Simulation summary

compound  space group  system  theory  remark  result  measured
Be4SeO7  F-43m, No. 216  -  r2SCAN  -  calculated density 3.716 g/cm^3; average nearest-neighbor distance 1.620 Å; a-axis length 7.403 Å; Se-site bond length averaged over the 6 nearest neighbours 1.814 Å  -
VTe2  P-6m2, No. 187  -  LDA  -  magnetization M 0.3 Bohr magnetons per atom  -
K2ScRuO6  Amm2, No. 38  -  r2SCAN  -  calculated density 3.437 g/cm^3; average nearest-neighbor distance 2.018 Å; a-axis length 3.779 Å; unit-cell edge length b 7.431 Å; cell parameter along the c axis 11.02 Å; mean first-shell distance ⟨R⟩ for the Sc site 1.901 Å  -
Sc3MgGa2  P4/mmm  -  PET-OMAD-S (machine-learned potential)  -  lowest zone-center optical phonon frequency (negative if imaginary) 102.5 1/cm  -
Y2SeS  R3m, No. 160  -  HSE06  -  volume 22 Å3/atom  -
brownmillerite Sr2In2O5  Ima2, No. 46  under uniaxial strain of -1% in the [001] direction  PET-OMAD-S (machine-learned potential)  -  volume 15 Å3/atom  unstrained Sr2In2O5 (Ima2): volume 15.46 Å³/atom (diffraction)
Zr3Ti  Pm-3m  -  PBEsol  -  calculated density 6.396 g/cm^3; average nearest-neighbor distance 3.090 Å; a-axis length 4.370 Å; average distance from Zr to its 12 nearest neighbors 3.090 Å; average distance from Ti to its 12 nearest neighbors 3.090 Å  -
Cs2AcLaSe2S2  P2/m, No. 10  -  r2SCAN  -  E_form -2.1 eV atom⁻¹  -
HfSeTe  P3m1, No. 156  under uniaxial strain of +1.2% in the [11-20] direction  HSE06+D3(BJ)  -  volume 26 Å3/atom  -
Y2VPO8  I-4m2, No. 119  -  PBEsol  doubtful  hole conductivity effective mass (directional harmonic mean) 4.384 m_e  -
Cd2P2O7  C2/m, No. 12  -  PBEsol  -  lowest zone-center optical phonon frequency (negative if imaginary) 69.40 1/cm  -
NiPtAl2  I-4m2, No. 119  -  HSEsol  -  volume 13 Å3/atom  -
MgHgS2  Pmc21  -  SOGGA11  -  average high-frequency dielectric constant 5.189; long-wavelength refractive index n∞ averaged over polarisation directions 2.278  -
RbLiTe  P-6m2, No. 187  -  PBEsol  -  θD^el 186.4 K  -
ε-Ti2N  P4_2/mnm, No. 136  -  LDA  -  volume 12 Å3/atom  volume 12.37 Å³/atom (diffraction)
La2CoNiSe6  R-3, No. 148  -  PBEsol  -  mean density of states in a window of roughly ±0.4 eV centred on EF 0.624 states/eV per atom  -
SrCu  R-3m, No. 166  -  HSE06  doubtful: it includes the strain energy of another functional's geometry  E_form -0.1 eV atom⁻¹  -
Li2SiF6  P-31m, No. 162  -  RS-DDH  -  theoretical direct gap Eg,dir 14.52 eV  -
NaGeSb  P3m1, No. 156  -  SCAN  -  theoretical direct gap Eg,dir 0.594 eV  -
Zn4Sn3GeN8  P1  at 5 GPa  HSE06  -  volume 13 Å3/atom  -
CH4  C2/c, No. 15  at 8 GPa  LDA  -  theoretical direct gap Eg,dir 7.985 eV  -
Rb3VO4  I-42m, No. 121  -  PBEsol  -  volume 22 Å3/atom  -
RbInC2O6  R-3, No. 148  -  mBEEF  -  theoretical direct gap Eg,dir 4.486 eV  -
ZrNbSe4  P2/m, No. 10  -  rVV10  -  mean density of states in a window of roughly ±0.4 eV centred on EF 0.495 states/eV per atom  -